First-principles data

Ga2Te5 (space group I4/m), biaxially strained by -1.2% in the (001) plane by GGA-PBEsol → calculated minimum direct energy gap 0.628 eV [observed: Ga2Te5 (I4/m): smallest direct gap = 1.36 eV (film, optical absorption corrected for scattering)]
GaAl2N3 (space group Imm2), at 9 GPa by BEEF-vdW → volume 10.6 Å³ per atom
stannite Cu2ZnGeSe4, +3.6% shear deformation between [001] and [100] by CHGNet 0.3.0+D3(BJ) (machine-learned potential) (remark: without LO-TO splitting) → highest phonon wavenumber at q = 0 (without LO–TO splitting) 201 cm-1
In2Al2NP3 (space group Amm2), at the lattice parameters of In2Al2NAs3 by r²SCAN → lowest ω_opt(Γ) (< 0 if imaginary) 53.75 cm-1